| crystal | symmetry | case | theory | remark | result | observed |
|---|---|---|---|---|---|---|
| TaPt₂ intermetallic | Pnma | - | HSE06 | - | density of states within about 0.4 eV of the Fermi energy 0.406 states/eV per atom | - |
| Mg₂Ru₂Sn intermetallic | P4/mbm | (100) surface, 9.9 Å thick | MACE-MPA-0 (machine-learned potential) | - | surface energy per unit area 1.30 J/m2 | - |
| Ta₆Ru₇ intermetallic | R3̄m | - | PBEsol | - | atomic volume 15.5 A^3/atom | - |
| BaRh₂In intermetallic | - | (101̄0)-cut slab, around 12 Å in thickness, indices relative to the ordered structure's axes, outermost Rh exchanged for Ir | HSE12 | - | calculated bandgap 0.00 eV | - |
| PtVMoSe₆ (platinum vanadium molybdenum selenide) | Cm | nanosheet, 1-layer-thick film | r2SCAN+rVV10 | - | cleavage energy 0.47 J/m2 | - |
| Ca4Pt3 | R-3m | (10-11) surface, 8.3 Å film | WC | - | workfunction 2.40 eV | - |
| PdAg₅Sn₂ intermetallic | P3m1 | - | PBEsol | - | compression modulus 96 GPa | - |
| MgTiIrRh intermetallic | F4̄3m | silver on the rhodium site, on 1 of 8 sublattice sites | HISS | - | density of states within about 0.4 eV of the Fermi energy 0.179 states/eV per atom | - |
| CaPtGa₂ intermetallic | - | (010)-cut slab, t ≈ 10 Å, outermost Ca atoms replaced with Ba | PBEsol | - | average nearest-neighbor distance 2.687 Å; height difference Δz between the highest and lowest atoms 9.513 Å; first-neighbor distance from a substitutional site to the film's host atoms 3.266 Å | - |
| Ga₄GeSb₂Se | I4̄2m | bismuth on the antimony site, on 1 of 10 sublattice sites | r2SCANh | - | calculated widest gap in the density of states around EF 0.746 eV; calculated gap between the highest occupied and lowest unoccupied levels 0.746 eV | - |
| Ge₈SSe₇ | Cm | neutral copper interstitial, relative to the pure elements, supercell of 32 atoms | HSE06 | doubtful: it includes the strain energy of another functional's geometry | defect formation energy 1.33 eV | - |
| Cd₄Zn₄Se₇Te | P3m1 | indium on the cadmium site (site 3 of 4), on 1 of 12 sublattice sites | MACE-MPA-0 (machine-learned potential) | - | energy of substitution 0.34 eV | - |
| (001) GeSiO₄ surface | P4̄2₁m | 16.8 Å thick | r2SCAN | - | average nearest-neighbor distance 1.792 Å; film thickness measured between the outermost atomic centers 15.46 Å; minimum nearest-neighbour distance 1.742 Å | - |
| Ti₂Ge (titanium germanide) | P6̄2m | - | SevenNet-l3i5 (machine-learned potential) | - | atomic volume 16.5 A^3/atom | - |
| AgSnBi | F-43m | Au substituting for Ag, 12.5% Au | vdW-DF3-opt2 | - | density of states within about 0.4 eV of the Fermi energy 0.413 states/eV per atom | - |
| MgCu₂SiS₃Se | Cm | bromine on the sulfur site (site 2 of 2), on 1 of 12 sublattice sites | HSE06 | - | energy of substitution 1.77 eV | - |
| FrAuSe (francium gold selenide) | Cmcm | (100) surface, 7.3 Å thick | HSE06 | - | average nearest-neighbor distance 2.837 Å; film thickness measured between the outermost atomic centers 3.753 Å; minimum nearest-neighbour distance 2.441 Å | - |
| SrLaNiO₄ (strontium lanthanum nickel oxide) | I4mm | (100) surface, 7.6 Å thick | PBEsol | - | net magnetic moment μ 0.06 μ_B/atom | - |
| Pd9GaSn2 | P4/mmm | - | HSE06 | - | elastic stiffness c33 208.3 GPa; elastic stiffness c44 72.94 GPa; νH 0.359 | - |
| Ca₂LaN₂ (calcium lanthanum nitride) | R3̄m | (112̄0) surface, 5.5 Å thick | PBEsol | - | density of states within about 0.2 eV of the Fermi energy 0.329 states/eV per atom | - |
| orthorhombic GeS | - | nanosheet, 1-layer-thick film | LDA | - | ionization potential 5.27 eV | GeS (orthorhombic (GeS-type, Pnma)): ionisation energy = 5.7 eV (photoemission) |
| ScTiSnN (scandium titanium tin nitride) | P3̄m1 | neutral antisite tin on the titanium sublattice, relative to the pure elements, supercell of 32 atoms | PBEsol | - | defect formation energy 4.82 eV | - |
| LaPtInGa₂ intermetallic | P4/nmm | (100) surface, 6.6 Å thick | r2SCAN | - | density of states within about 0.2 eV of the Fermi energy 0.519 states/eV per atom | - |
| TaMnRh6 | P4/mmm | - | AM05 | - | net magnetic moment μ 0.37 μ_B/atom | - |
| Ba₂LaRuO₆ (barium lanthanum ruthenium oxide) | R3̄ | indium on the ruthenium site, on 1 of 4 sublattice sites | PBEsol | not the ground state | energy of substitution 1.00 eV | - |
| Ta₄ZnGaC₂ (tantalum zinc gallium carbide) | P6̄m2 | (112̄0) surface, 7.7 Å thick | r2SCAN | - | average nearest-neighbor distance 2.248 Å; film thickness measured between the outermost atomic centers 6.175 Å; minimum nearest-neighbour distance 2.060 Å | - |
| FeRh₅Ga₄ intermetallic | P4/mmm | (110) surface, 6.3 Å thick | BEEF-vdW | doubtful: it includes the strain energy of another functional's geometry | surface energy per unit area 1.38 J/m2 | - |
| Mg₄Ni₅Sn₆ intermetallic | Cm | neutral magnesium vacancy defect (site 3 of 4), relative to the pure elements, supercell of 45 atoms | PBEsol | - | defect formation energy 2.13 eV | - |
| SnSi₃C | Cm | - | PBEsol | - | atomic volume 17.5 A^3/atom | - |
| InP (indium phosphide) | - | (110)-cut slab, thickness ≈ 10 Å | rMS-RPBEl | - | E_vac − E_CBM 3.91 eV | - |
| RuIr₅ intermetallic | Cmmm | (100) surface, 7.6 Å thick | PBEsol | - | surface energy per unit area 3.45 J/m2 | - |
| Cd₃HgSe₄ (cadmium mercury selenide) | Pmn2₁ | sulfur on the selenium site (site 1 of 3), on 1 of 16 sublattice sites | optPBE-vdW | doubtful: it includes the strain energy of another functional's geometry | energy of substitution -0.19 eV | - |